formula, space group, system, theory, remark, theoretical energy gap [eV], experiment
CuPd5Mg4, #123, "(110) surface plane, 8.9 Å slab", HSE, -, 0.00, -
AuLaO3, #11, "(100) surface plane, 7.6 Å slab", HSE, -, 3.32, -
V5Ge, Cmmm, -, SG4, -, 0.00, -
SnRhLa, #189, -, HSE, -, 0.00, "band gap = 0 eV (a metal, no gap)"
BaCeN2, P63/mmc, "(11-20) surface, 9.1 Å film", HSE, -, 0.98, -
AlZn2Y2, #127, "(100) surface plane, 10.4 Å slab", GGA-PBEsol, -, 0.00, -
Co4Fe, -, "(0001) film, approx. thickness: 8 Å, orientation: {111} (parent cubic basis), substitution: Ni for outermost Co", LDA (VWN), -, 0.00, -
SnAg8, #139, "(001) surface plane, 8.1 Å slab", HISS, -, 0.00, -
Zr2BN, #63, "(001) surface plane, 12.7 Å slab", HSE, -, 0.00, -
ordered Hg0.5Zn0.5Se, #33, "(100) surface plane, 10.7 Å slab", HSE, -, 1.67, -
Zr2Hf3S8Te2, #8, -, HSE12, -, 0.72, -
Hf2CaSrSb4, #10, -, HSE, -, 0.00, -
barium cobaltite, #63, "(100) surface plane, 5.7 Å slab", HSEsol, -, 2.32, -
HgCd5O6, #12, "(010) surface plane, 15.0 Å slab", r²SCAN, -, 0.00, -
Zn2IrGe, #194, "(0001) surface plane, 4.1 Å slab", rev-vdW-DF2, -, 0.00, -
OsSi2, Cmce, "(110) surface, 9.5 Å film", optB86b-vdW, -, 0.00, bulk OsSi2 (Cmce): band gap = 1.4 eV (thermal activation of high-temperature resistivity)
AlCoFe4, -, "(110) film, t ≈ 8 Å, outermost Al atoms replaced with Sn", HSE, -, 0.00, -
Zn2PdNb, #123, -, r²SCAN, -, 0.00, -
AgYSTe, #4, -, RS-DDH, -, 1.40, -
Ag8Y, #139, "(110) surface plane, 18.6 Å slab", HSE, -, 0.00, -
NbHf3VC5, #44, -, HSE, -, 0.00, -
GaFeMn2, -, "(110) film, thickness ≈ 8 Å", PBEsol+DMFT, -, 0.00, -
IrVNbTi, #216, "(110) surface plane, 6.5 Å slab", HSE12s, -, 0.00, -
Pb6SeS5, P-62m, -, HSE, -, 0.31, -
MgSc2Fe, P4/mmm, "(110) surface, 4.4 Å film", HSE, -, 0.00, -
AlGaNP, #26, "(110) surface plane, 15.2 Å slab", OFR2, -, 1.03, -
ReRb2Cl6, #225, "(111) surface plane, 5.7 Å slab", GW (G₀W₀@r2SCAN), not the ground state, 5.04, -
Cd2Mg2S3Te, #156, "(11-20) surface plane, 4.2 Å slab", sX-LDA, -, 3.15, -
CuGa2S3I, P1, -, GGA-PBEsol, doubtful: it relaxed to a cell whose proportions differ from the given one's by over 8%, 0.72, -
Sn2Nb2Te3S3Se2, #8, -, rev-vdW-DF2, -, 0.00, -
AuAgPd4Cr2, #139, -, HISS, -, 0.00, -
CrFe4Ir4, I4/mmm, -, r²SCAN, doubtful, 0.00, -